Calculated properties

Within optB88-vdW, WMoTe₄ in P2₁/m is found to have an average DOS within approximately ±0.4 eV of the Fermi level of 0.334 states/eV per atom.

Te incorporated on the As sublattice (Te_As) (site 6 of 6) in In₃Ga₂AlAs₆ in P3m1 (substituted fraction x = 1/18) was studied in PBEsol, where its a-axis length equals 4.199 angstrom, its lattice constant c equals 20.48 angstrom, its doped-site bond distance d_avg, averaged over the 4 nearest neighbours equals 2.789 angstrom and its change in average atomic volume equals 2.124 %.

Within PBE, EuGe2-type CaSi₂ in P3̄m1 is found to have a volume per atom of 21.5 Å3/atom. Experimentally, CaSi2 (P-3m1) has a volume of 22.25 Å³/atom (diffraction).

Within PW91, a (101̄0) slab of AuCdSn₂ (≈12-Å-thick layer with the outermost Sn substituted by Ge, indices in the ordered crystal's lattice basis) (remark: doubtful) is found to have an average DOS within approximately ±0.2 eV of the Fermi level of 0.374 states/eV per atom.

H₄CdZnO₄ in P2/m was studied in MACE-MPA-0+D3(BJ) (machine-learned potential), where its bulk elastic modulus equals 58 GPa.

Within PBE, P incorporated on the N sublattice (P_N) (site 1 of 3) in Ti₈CN₇ in Cmmm (14.3% P doping) is found to have an average DOS within approximately ±0.4 eV of the Fermi level of 0.428 states/eV per atom.

The (110) surface of Li2SiO3 in Cmc21 (14.0 Å film) was studied in HSE06@PBE, where its computed bandgap equals 5.84 eV.

A (001)-oriented surface of Sc₃Ga₂N₅ in C2/m (14.8 Å thick film) was studied in PBEsol, where its electron affinity χ equals 4.24 eV.

Within r2SCAN, the (111) surface of Au3Cu in Pm-3m (11.5 Å film) (remark: doubtful) is found to have an average DOS within approximately ±0.2 eV of the Fermi level of 0.410 states/eV per atom.

A neutral vacancy on the Se sublattice (V_Se) (site 2 of 2) in Pb₅S₂Se₃ in C2/m (30-atom supercell, referenced to the pure elements) was studied in MACE-MPA-0 (machine-learned potential), where its formation enthalpy equals 2.00 eV.

A (010)-oriented surface of CoP₂ in P2₁/c (5.5 Å thick film) was studied in r²SCAN+rVV10, where its valence band maximum below the vacuum level equals 5.41 eV.

Within PBEsol, In₂GaAlN₄ in R3m is found to have an a-axis length of 3.323 angstrom, a lattice constant c of 32.92 angstrom, a mass per unit volume of 6.052 g/cc, a mean nearest-neighbour (NN) spacing of 1.987 angstrom and a min. internuclear distance of 1.885 angstrom.

Within r²SCAN+D3(BJ), a (112̄0)-oriented surface of Al₅AsSb₄ in R3m (8.6 Å thick film) is found to have an electron affinity χ of 4.20 eV.

A (110)-oriented surface of Sr₂SeS in P4/mmm (9.3 Å thick film) was studied in r2SCAN, where its valence band maximum below the vacuum level equals 4.72 eV.

Within LDA, the (11-20) surface of AgGaSbCl in R3m (8.7 Å film) is found to have a surface energy per unit area of 0.37 J m⁻².

Ga₂NP in R3m was studied in SevenNet-0 (machine-learned potential), where its volume per atom equals 16.7 Å3/atom.